Within HSE06, a (1 0 1)-oriented IrRh4Al5 surface (space group #123) (11.7 Å thick film) is found to have a calculated E_gap of 0.0 eV. Within HSE06, lithium orthotantalate (space group #31) is found to have a calculated E_gap of 7.0 eV. As measured, Li3TaO4 (alloy, Fm-3m) has a band gap of 4.65 eV. Within HISS, a (1 1 0)-oriented La4As2TeS surface (space group #74) (12.2 Å thick film) is found to have a calculated E_gap of 0.0 eV. A (010) film of AcLaS4 (about 8 Å thick (on the ordered crystal's own axes), with Sc for the outermost Ac) was studied in HISS, where its calculated E_gap equals 2.5 eV.